compound; space group; case; functional; result; experimental value
CdBr2; P-4m2; -; PBE+D3(BJ); "lattice constant a 4.122 Å; lattice constant c 5.871 Å; density 4.530 g/cm³; mean distance to the nearest neighbour 2.626 Å; mean distance from Br to its 2 nearest neighbours 2.626 Å"; CdBr2 (R-3m): density = 5.192 g/cm³ (298 K)
TiTa4VC4; C2/m; Mo substituting for Ta (site 1 of 2), 12.5% Mo; GGA-PBEsol; "lattice constant a 14.56 Å; lattice constant b 3.076 Å; lattice constant c 5.328 Å; mean distance from the doped site to its 3 nearest neighbours 2.095 Å; change in volume per atom -0.957 %"; -
VW2NbS8; Pmm2, No. 25; -; PBE+D3(BJ); "lattice constant a 3.189 Å; lattice constant b 11.87 Å; lattice constant c 5.533 Å"; -
W3MoSe4Te4; Pmm2, No. 25; Bi_Te (next to 1 Mo and 2 W), 25% Bi-doped; PBE+D3(BJ); "lattice constant a 3.332 Å; lattice constant b 13.67 Å; lattice constant c 5.859 Å; mean distance from the doped site to its 3 nearest neighbours 2.916 Å; change in volume per atom 0.707 %"; -
Ge7Si5; Cm, No. 8; -; GGA-PBE; "lattice constant a 17.33 Å; lattice constant b 3.990 Å; lattice constant c 7.983 Å"; -
zirconium nitride; P63/mmc, No. 194; C_N, 5.56% C-doped; r²SCAN; "lattice constant a 3.193 Å; lattice constant c 5.493 Å; mean distance from the doped site to its 6 nearest neighbours 2.294 Å; change in volume per atom 0.464 %"; -
niobium diantimonide; C2/m, No. 12; -; GGA-PBEsol; "lattice constant a 10.23 Å; lattice constant b 3.616 Å; lattice constant c 8.312 Å; density 8.394 g/cm³; mean distance to the nearest neighbour 2.840 Å; β of the conventional cell 120.0 °"; a = 10.237, b = 3.631, c = 8.331 Å (polycrystal, 295 K, X-ray diffraction, on the paper's own axes), density = 8.22 g/cm³ (monoclinic)
Ba2TiSnO6; Amm2, No. 38; F_O (next to 1 Sn and 1 Ti), 8.33% F-doped; r²SCAN; "lattice constant a 8.290 Å; lattice constant b 5.797 Å; lattice constant c 5.802 Å; mean distance from the doped site to its 2 nearest neighbours 2.189 Å; change in volume per atom 2.254 %"; -
ScInN2; Pmmn; -; GGA-PBEsol; "lattice constant a 3.246 Å; lattice constant b 4.573 Å; lattice constant c 6.409 Å; density 6.557 g/cm³; mean distance to the nearest neighbour 2.241 Å; mean distance from In to its 6 nearest neighbours 2.313 Å"; -
CaY2Te2Se2; P2/m; -; GGA-PBEsol; "lattice constant a 7.123 Å; lattice constant b 4.237 Å; lattice constant c 7.248 Å"; -
Zn2GeSiN4; Pc; -; GGA-PBEsol; "lattice constant a 5.116 Å; lattice constant b 6.336 Å; lattice constant c 5.346 Å; density 5.510 g/cm³; mean distance to the nearest neighbour 1.849 Å; β of the conventional cell 90.02 °"; -
Cd5HgS2Se4; P3m1; -; GGA-PBE; "lattice constant a 4.332 Å; lattice constant c 21.21 Å"; -
Pt2CuAl; P4/mmm, No. 123; In_Al, 1 out of 8; LDA; "lattice constant a 3.926 Å; lattice constant c 3.496 Å; mean distance from the doped site to its 12 nearest neighbours 2.727 Å; change in volume per atom 1.452 %"; -
aluminum carbide; C2/m, No. 12; (11-20) biaxial strain, ε_∥ = +1.2%; GGA-PBE; "lattice constant a 5.879 Å; lattice constant b 3.340 Å; lattice constant c 8.698 Å"; -
Y2GaSn2As; Amm2, No. 38; -; GGA-PBE; "lattice constant a 6.168 Å; lattice constant b 4.415 Å; lattice constant c 10.67 Å; density 6.402 g/cm³; mean distance to the nearest neighbour 2.978 Å; shortest distance between two atoms 2.935 Å"; -
NbSeTe; P3m1, No. 156; Sb_Se (site 2 of 4), 25% Sb-doped; PBE+D3(BJ); "lattice constant a 3.491 Å; lattice constant c 25.90 Å; mean distance from the doped site to its 3 nearest neighbours 2.903 Å; change in volume per atom 0.202 %"; -
gallium phosphide; P3m1, No. 156; Ge_P, 1 out of 18; GGA-PBE; "lattice constant a 3.891 Å; lattice constant c 6.411 Å; mean distance from the doped site to its 4 nearest neighbours 2.424 Å; change in volume per atom 0.787 %"; -
chlorine trifluoride; Cmc21, No. 36; -; rev-vdW-DF2; "lattice constant a 5.264 Å; lattice constant b 7.195 Å; lattice constant c 6.180 Å; density 2.623 g/cm³; mean distance to the nearest neighbour 1.714 Å; mean distance from Cl to its 2 nearest neighbours 1.682 Å"; ClF3 (solid, Pnma): density = 2.53 g/cm³ (153 K)
LuF3; P-3m1; Sr substituting for Lu, 1 in 9; GGA-PBE; "lattice constant a 3.910 Å; lattice constant c 4.319 Å; mean distance from the doped site to its 8 nearest neighbours 2.450 Å; change in volume per atom 3.527 %"; -
Tl3NbSe4; I-43m, No. 217; -; GGA-PBEsol; "lattice constant a 7.787 Å; density 7.188 g/cm³; mean distance to the nearest neighbour 2.693 Å; mean distance from Nb to its 4 nearest neighbours 2.399 Å"; -
BaTi2As2O; P4/mmm, No. 123; Na_Ba, 1 out of 4; GGA-PBE; "lattice constant a 4.054 Å; lattice constant c 7.305 Å; mean distance from the doped site to its 22 nearest neighbours 3.828 Å; change in volume per atom -1.375 %"; -
monoclinic hafnia; P21/c, No. 14; F_O (4-fold site), 1 out of 16; r²SCAN; "lattice constant a 5.121 Å; lattice constant b 5.158 Å; lattice constant c 5.316 Å; mean distance from the doped site to its 4 nearest neighbours 2.284 Å; change in volume per atom 1.157 %"; -
bismuth tetratitanate; C2/m, No. 12; -; GGA-PBEsol; "lattice constant a 14.68 Å; lattice constant b 3.769 Å; lattice constant c 10.14 Å; β of the conventional cell 132.8 °"; -
AgO; P42/mmc; -; r²SCAN; "lattice constant a 3.235 Å; lattice constant c 5.548 Å"; -